{"compound": "Ti12CrAl3", "space_group": "P-6m2", "method": "r2SCAN", "maximum on-site magnetic moment [μ_B]": 3.10, "magnetisation μ0M [T]": 0.00, "magnitude of the spin polarization at the Fermi level [%]": 0.00, "lowest energy among non-FM spin configurations, referenced to FM [meV per magnetic atom]": -29.5}
{"compound": "La2YB3N6", "space_group": "P-1, no. 2", "method": "r2SCAN+rVV10", "D_calc [g cm⁻³]": 5.50, "formation energy with respect to competing phases [meV/atom]": 35, "cohesive energy (E_coh) [eV atom⁻¹]": 6.66}
{"compound": "CuPd2F6(013)", "space_group": "P2_1/c, no. 14", "method": "r2SCAN+rVV10", "remark": "perhaps lowered by a distortion", "E_surf [J m-2]": 0.83}
{"compound": "Al3VO7", "space_group": "R3", "method": "r2SCAN", "formation enthalpy [eV atom⁻¹]": -2.95}
{"compound": "LiCrO2", "space_group": "Cmc2_1, no. 36", "measured": "LiCrO2 (R-3m): bulk modulus 161 GPa (powder, 300 K, synchrotron X-ray diffraction in a diamond anvil cell with neon)", "method": "r2SCAN+U", "bulk modulus [GPa]": 125}
{"compound": "RhBi4", "space_group": "Ia-3d", "method": "r2SCAN+rVV10", "total magnetic moment per atom [Bohr magnetons per atom]": 0.00}
{"compound": "MgBe6C2N2", "space_group": "R3m, no. 160", "method": "r2SCAN", "formation enthalpy [eV atom⁻¹]": -0.62}
{"compound": "TiRhBi3", "space_group": "Cmmm, no. 65", "system": "double counting: fixed, kelvin: 600", "method": "PBEsol+DMFT at 600 K with a fixed double counting, paramagnetic", "DMFT bandgap Eg in the PM phase [eV]": 0.0, "mass enhancement m*/m from DFT+DMFT": 1.20, "linear specific-heat coefficient γ (DMFT, per f.u.) [mJ/(mol K²)]": 10.9, "largest long-time local moment (z component, paramagnetic DMFT) [μ_B]": 0.40, "largest single-axis instantaneous local moment from dynamical mean-field theory [μ_B]": 1.64}
{"compound": "Mn3FePt2", "space_group": "Cmmm", "method": "r2SCAN", "total magnetic moment per atom [Bohr magnetons per atom]": 0.00}
{"compound": "Ba2La2NbAs5", "space_group": "P2_1/m, no. 11", "method": "r2SCAN", "formation enthalpy [eV atom⁻¹]": -1.18}
{"compound": "NaLaCu2O4", "space_group": "I4/mmm, no. 139", "method": "r2SCAN linear response", "remark": "above the gap, and may be far too high", "magnon bandwidth from linear-response theory [meV]": 568}
{"compound": "ScMo2N3", "space_group": "C2/m, no. 12", "method": "r2SCAN", "atomic volume [Å³ per atom]": 10.9}
{"compound": "LiLaCdTeO6(0001)", "space_group": "R3, no. 146", "method": "r2SCAN+rVV10", "E_surf [J m-2]": 0.90}
{"compound": "cubic perovskite SrRuO3", "measured": "SrRuO3 (orthorhombic perovskite, Pnma): bulk modulus 192 GPa (powder, 300 K, high-pressure XRD equation of state)", "method": "r2SCAN", "bulk modulus [GPa]": 184}
{"compound": "LaGeO2(PO4)", "space_group": "P-1", "method": "r2SCAN+rVV10", "formation enthalpy [eV atom⁻¹]": -2.78}
{"compound": "Rh2SbTe6", "space_group": "P-31m, no. 162", "method": "r2SCAN+rVV10", "total magnetic moment per atom [Bohr magnetons per atom]": 0.00}
{"compound": "Rb2CaSc2Te5", "space_group": "R3m, no. 160", "method": "r2SCAN", "shear modulus μ [GPa]": 19, "Young's modulus [GPa]": 47}
{"compound": "MgB50C2", "space_group": "P-42m, no. 111", "method": "r2SCAN", "atomic volume [Å³ per atom]": 7.3}
{"compound": "BiCdTe", "space_group": "R-3m, no. 166", "method": "HSE06 with spin-orbit coupling", "spin–orbit lowering of the HSE06 gap Eg [eV]": 0.00, "HSE06 band gap without SOC [eV]": 0.00}
{"compound": "YCu3O6", "space_group": "C2/c, no. 15", "method": "PET-MAD, harmonic, on a structure that the potential relaxed and DFT didn't", "wavenumber of the lowest-lying q = 0 optical phonon computed with an ML potential (negative for an unstable mode) [1/cm]": 83, "highest Γ-point phonon frequency without LO-TO splitting (machine-learning potential) [1/cm]": 707, "lowest phonon frequency at cell-doubling wavevectors from a machine-learning potential (negative if imaginary) [1/cm]": 54, "MLIP minimum phonon frequency ω_min (negative if imaginary, otherwise 0) [1/cm]": 0, "phonon ω_max (MLIP) [1/cm]": 707, "first moment of the normalised phonon DOS from a machine-learned potential [1/cm]": 362}
{"compound": "W4CrSi3", "space_group": "I4/mcm, no. 140", "method": "r2SCAN", "formation enthalpy [eV atom⁻¹]": -0.20}
{"compound": "AgAl3O5", "space_group": "Cm, no. 8", "method": "r2SCAN", "formation enthalpy [eV atom⁻¹]": -2.76}
{"compound": "SnO", "space_group": "Pbca", "measured": "SnO (tetragonal, P4/nmm): formation enthalpy -286 kJ/mol", "method": "r2SCAN+rVV10", "formation enthalpy [eV atom⁻¹]": -1.41}
{"compound": "SrCuZnF7", "space_group": "P2_1/c, no. 14", "method": "r2SCAN", "maximum on-site magnetic moment [μ_B]": 1.20, "magnetisation μ0M [T]": 0.00, "lowest energy among non-FM spin configurations, referenced to FM [meV per magnetic atom]": -4.1}